Simulation summary

- ordered Cd₀.₄Zn₀.₆Se₀.₈Te₀.₂ [R3m]: HSE06 computed band gap 0.75 eV
- BaMo₂O₆Pb [Fm3̄m]: PBEsol computed band gap 0.00 eV
- ordered K₁.₅Na₀.₅N₂Br [Cm]: HSE06 computed band gap 0.00 eV
- Al₃BaPd₂ [P6/mmm]: LDA computed band gap 0.00 eV
- ordered RbKSe₀.₅S₀.₅ [Pmn2₁], -1% (010) biaxial strain: HSE06 computed band gap 3.08 eV
- MoZn₅ [Cmmm]: PBEsol computed band gap 0.00 eV
- ordered WS₀.₂₅Se₁.₇₅ [P3m1]: HSE06 computed band gap 0.00 eV
- MnNi5P [P4/mmm]: r²SCAN computed band gap 0.00 eV
- cubic spinel Ge₃N₄, +3% axial strain in the [111] direction: r2SCAN+D3(BJ)-ATM computed band gap 2.21 eV
- rocksalt AlN, +1% (001) biaxial strain: r2SCAN+D3(BJ) computed band gap 5.25 eV; vs lab value: unstrained AlN (wurtzite, P63mc): band gap 6.2 eV (300 K, direct)
- YZnP [P-6m2], on the lattice of YCuP: optPBE-vdW computed band gap 0.00 eV
- 2H-Se₂V: HSE03 computed band gap 0.51 eV
- CGaTi₃ [Pm3̄m]: HSE06 computed band gap 0.00 eV
- Ba₁₀CaLa [I4/mmm]: revTPSS computed band gap 0.00 eV
- AuTi₂V [P4₂/mmc]: HSE06 computed band gap 0.00 eV
- RuTiAl [I4mm], +4.5% shear strain between [110] and [001]: HSE06 computed band gap 0.00 eV
- Rh3Zn [Pm-3m]: vdW-DF2 computed band gap 0.00 eV
- AlCu₄Rh [P4/mmm]: HISS computed band gap 0.00 eV
- YInGa2N4 [I-4], -3.6% biaxial strain in the (001) plane: HSE06 computed band gap 2.61 eV
- RbNa2H3 [Immm]: HSE06 computed band gap 4.08 eV
- PtS₆WZr [P3m1]: HSE06 computed band gap 0.00 eV
- AgAlMg₂Se₄ [I4̄2m]: HISS computed band gap 3.35 eV
- ordered Cd₀.₅Zn₀.₅O [C222]: r2SCAN+D3(BJ)-ATM computed band gap 0.36 eV
- PdY₃Zn₂ [P3̄m1]: HSE06 computed band gap 0.00 eV
- ordered InAs₀.₇₅Sb₀.₂₅ [R3m], -0.5% (0001) biaxial strain: PBEsol+D3(BJ) computed band gap 0.00 eV
- In₂NPSc₄Y₂ [I4/mmm]: PBEsol computed band gap 0.00 eV
- AsBSi₂ [I4̄2d]: HSE06 computed band gap 0.63 eV
- TlPbI3 [I4/mcm]: DD-r2SCANH computed band gap 2.68 eV; vs lab value: TlPbI3 (Cmcm): band gap 2.3 eV
- N [Immm], under 6 GPa: r2SCAN+D4 computed band gap 6.51 eV; vs lab value: N2 (Pa-3): optical gap 8.5 eV (film, 6 K, VUV absorption)
- Na3MnH6 [R-3], -2.4% biaxial strain in the (11-20) plane: HSEsol computed band gap 2.31 eV
- MgZnO2 [P3m1], -2% biaxial strain in the (0001) plane: PBEsol computed band gap 1.54 eV; vs lab value: Mg0.5Zn0.5O (alloy): band gap 4.5 eV (film, metastable solid solution)
- InIrMgZr [F4̄3m]: HSE06 computed band gap 1.13 eV